DFT results

formula  symmetry  case  functional  remark  result  expt.
Zn6CdMgO8  Cm  -  LDA  doubtful: it includes the strain energy of another functional's geometry  energy of formation -1.7 eV/atom  -
lanthanum orthotantalate (010)  C2/c  17.1-Å-thick slab  LDA  doubtful: it includes the strain energy of another functional's geometry  surface energy 1.4 J/m2  -
γ-gallium monoselenide  -  nanosheet, layer count 3  WC  -  calculated smallest direct gap 1.171 eV  GaSe (R3m): band gap = 2.3 eV (film, doped, 3 layers, 77 K, Scanning tunnelling spectroscopy)
Al2TeSe  R3m  nanosheet, 1-layer slab  PBE+SOC  doubtful  electron affinity 3.6 eV  -
NiZrSi2  Pmn2_1  -  PBE  -  density of states within about 0.2 eV of the Fermi level 0.294 states/eV per atom  -
Zn2CdMgS4 (010)  Cm  7.8-Å-thick slab  HSE06  -  calculated smallest direct gap 3.642 eV  -
SrAgNiAs2  I-4m2  neutral As-on-Ag antisite, under +2% of biaxial strain in the (001) plane, 25-atom cell, from the pure elements  r²SCAN+rVV10  doubtful: it includes the strain energy of another functional's geometry  defect formation energy 0.9 eV  -
Hg2Zn2S2TeSe  Pm  -  r2SCAN  doubtful: it includes the strain energy of another functional's geometry  energy of mixing from ZnHgSSe and ZnHgSTe in the P3m1 structure 2.079 meV/atom  -
Mn3FeTe4  P-3m1  -  PBEsol  -  energy of formation 0.0 eV/atom  -
Rh2O3(II)-type indium sesquioxide (100)  -  11.9-Å-thick slab  vdW-DF-C09  -  ionization energy 6.0 eV  In2O3 (Ia-3): ionisation energy = 8.15 eV
Tl2ClBr (11-20)  R-3m  4.5-Å-thick slab  PBEsol  -  electron affinity 2.3 eV  -
WTiCN  P3m1  -  HSE06  -  net moment 0.2 μB/atom  -
zirconium(III) nitride  -  (10-10) thin film, ≈8 Å thick, Zr → Nb substitution at the outermost Zr sites  PBEsol  -  mean distance to the nearest neighbour 2.190 Å; height between the outermost atoms 6.651 Å; distance from a replaced site to the nearest atom of the rest of the film 2.132 Å  -
CdNa2Cl4 (010)  Pbam  17.7-Å-thick slab  HSE06@PBE  -  calculated band gap 5.2 eV  -
cobalt monoaluminide (10-10)  R-3m  4.6-Å-thick slab  r2SCAN  doubtful  work function 4.3 eV  -
calcium fluoride hydride (110)  F-43m  11.6-Å-thick slab  r2SCAN  doubtful: it includes the strain energy of another functional's geometry  surface energy 0.7 J/m2  -
Bi2Sb4Te9  C2/m  nanosheet, layer count 2  PBE+D3(BJ)  -  ionization energy 4.8 eV  -
Ti2N2ClBr  R3m  nanosheet, layer count 2  revPBE  doubtful  electron affinity 5.1 eV  -
magnesium telluride  Cmc2_1  point defect As_Te, biaxial ε∥ = +1.5% on (10-10), doping level 1/16  MACE-MPA-0 (machine-learned potential)  -  substitution energy 0.9 eV  -
Al4AsSb3  Cm  neutral point defect V_Al (site 4 of 4), pure-element reservoirs, 32-atom supercell  PBE+D3  doubtful: it includes the strain energy of another functional's geometry  defect formation energy 2.3 eV  -
BiSn2Sb3Te8  Cm  nanosheet, 1-layer slab  rev-vdW-DF2  doubtful  hole mass (harmonic mean over directions) 0.166 m_e  -
α-zirconium (11-20)  P6_3/mmc  6.4-Å-thick slab  PBEsol  doubtful: the cells may differ in a second way, such as a distortion that only some of them made, so their differences needn't come from the stated change  density of states within about 0.4 eV of the Fermi level 1.349 states/eV per atom  -
Cd2SeTe  R3m  (11-20) surface, 4.5 Å film  PBEsol  -  surface energy 0.2 J/m2  -
AgNa3F4  Pm-3m  -  PBE+rVV10L  -  mean electron mass 0.49 m_e  -